When Rb3BeF5 (P-43m) is calculated with DFT (PBE), the magnetic moment is 0.00 μB/atom. We ran DFT (PBE) on lacunar spinel GaS8V4 (F-43m, No. 216) and found that its volume is 17.7 Å³/atom. In the lab, GaS8V4 (F-43m) shows a volume of 17.34 Å³/atom (diffraction). When wolframite-type FeNbO4 is calculated with r2SCAN meta-GGA, the formation energy is -2.39 eV/atom. When Co2H3Mn (Pmmm, No. 47) is calculated with r2SCAN meta-GGA, the volume is 6.7 Å³/atom. When Cu2Hg2S3 (C2, No. 5) is calculated with r2SCAN meta-GGA, the magnetic moment is 0.00 μB/atom. When Ba2NiUO6 (Fm-3m) is calculated with HSE06 hybrid DFT, the largest atomic moment is 1.72 μB, the magnetisation is 0.00 T and the lead of parallel spins over the best other order is 1 meV per magnetic atom. We ran DFT (PBE) on orthorhombic K3S4Sb and found that its volume is 30.8 Å³/atom. In experiments on it, the volume is 29.12 Å³/atom (diffraction). We ran LDA against the same mixture on YB12 (Fm-3m) (compare: mixture) and found that its energy in LDA above the mixture of its competing phases is -18 meV per atom.